Calculated properties

| Crystal | Symmetry | System | Functional | Remark | Result | expt. |
|---|---|---|---|---|---|---|
| rhombohedral diantimony triselenide | R-3m | two-dimensional structure, 2 layers | r2SCAN+D3(BJ) | - | E_vac − E_VBM 5.3 eV | Sb2Se3 (orthorhombic, Pbnm setting, Pnma): ionisation energy 5.13 eV ((100) face, XPS valence band edge and secondary electron cut-off) |
| Pt4Se7Te | - | sheet | DFT (PBE) | - | calculated HOMO-LUMO energy gap ΔE_HL 0.166 eV | - |
| In2SeS | R3m | - | PBE+D3(BJ) | - | calculated band-gap energy 0.6 eV | - |
| Sn2SiGeO8 | Pmmm | - | rigid-ion Morse (force field) | - | K_0 251 GPa | - |
| L12 ScIn3 | - | (111) slab, 5.1 Å film | r2SCAN meta-GGA | doubtful | electronic density of states near the Fermi level (within about 0.2 eV) 0.902 states/eV per atom | - |
| thallium gallium ditelluride | I4/mcm | - | BLYP | - | ΔH_f -0.4 eV atom⁻¹ | - |
| GaAlNP | Pmm2 | neutral N vacancy, 32-atom cell | DFT (PBE) | - | average nearest-neighbor outward relaxation at the defect site 0.104 angstrom; maximum atomic displacement in the host lattice 0.247 angstrom | - |
| Ga4AlP5 | Imm2 | - | DFT (PBEsol) | - | ΔH_f -0.5 eV atom⁻¹ | - |
| TlGaSeTe | R3m | two-dimensional structure, 2 layers | PBE+D3(BJ) | doubtful | vacuum work function 4.8 eV | - |
| WMo3N4 | P-6m2 | neutral N interstitial, 32-atom cell, from the pure elements | DFT (PBEsol) | - | formation enthalpy 3.0 eV | - |
| RuIrNiCu | Pmm2 | - | PET-OMat-S (machine-learned potential) | - | mean atomic volume 13 Å³/atom | - |
| Cs4Te5Se | Cm | - | MACE-MPA-0 (machine-learned potential) | doubtful: it relaxed to a cell whose proportions differ from the given one's by over 8% | ΔH_f -0.8 eV atom⁻¹ | - |